DFT results

When Li₃SeS₂ (space group No. 123) (under 20 GPa pressure) is calculated with PBE, the ΔV/V is -22.20 %.

When rock-salt MgS (space group Fm-3m) is calculated with LDA, the electron band mass is 0.32 m_0.

When TaCoNiAl (space group No. 99) is calculated with PBEsol, the density of states within about 0.2 eV of the Fermi energy is 0.671 states/eV per atom and the ⟨vF⟩ is 3.562 10⁵ m/s.

We ran PW91 on Li2TaSbO6 (space group R-3) and found that its computed smallest direct gap is 3.444 eV.

We ran rev-vdW-DF2 on PtSSe (space group No. 156) (ordered, space group P3m1, 60% unlike pairs) (remark: doubtful: it relaxed to a cell whose proportions differ from the given one's by over 8%) and found that its mean atomic volume is 20.0 Å³/atom.

When ReMoO6 (space group Imma) (at 4.5 GPa) is calculated with r2SCAN (remark: doubtful: two programs disagree under PBEsol), the mean distance between the rhenium site and the 5 closest atoms is 1.847 Å.

We ran r2SCAN+D3(BJ) on WMoS₄ (space group No. 187) and found that its mean atomic volume is 17.9 Å³/atom.

When PbZrO₂Se (space group No. 123) (under 5 GPa pressure) is calculated with PBE, the ΔV/V is -4.738 %.

When Al2Cu (space group I4/mmm) (+1% uniaxial strain along [100]) is calculated with PBE, the mean atomic volume is 14.8 Å³/atom. As measured, unstrained Al2Cu (I4/mcm) has a volume of 14.96 Å³/atom (diffraction).

When VPtSi (space group No. 216) is calculated with HSEsol, the total magnetic moment per atom is 0.33 Bohr magnetons per atom.

We ran PET-OMat-S (machine-learned potential) on ScAlP₂ (space group No. 156) and found that its Voigt–Reuss–Hill shear modulus is 15.00 GPa, its E_VRH is 41.89 GPa, its second-order elastic constant C11 is 91.52 GPa, its second-order elastic constant C12 is 48.20 GPa, its second-order elastic constant C13 is 55.87 GPa and its second-order elastic constant C33 is 104.6 GPa.

We ran revPBE on tantalum carbide (space group No. 194) (starting from the NiAs-type structure) and found that its density of states within about 0.2 eV of the Fermi energy is 0.412 states/eV per atom, its Voigt–Reuss–Hill shear modulus is 176.5 GPa, its E_VRH is 441.8 GPa and its energy relative to the rock-salt phase is 341.7 meV/atom. Experimentally, TaC (Fm-3m) has a shear modulus of 216 GPa (room-temperature experiment of Brown et al. 1966) and a Young's modulus of 560 GPa.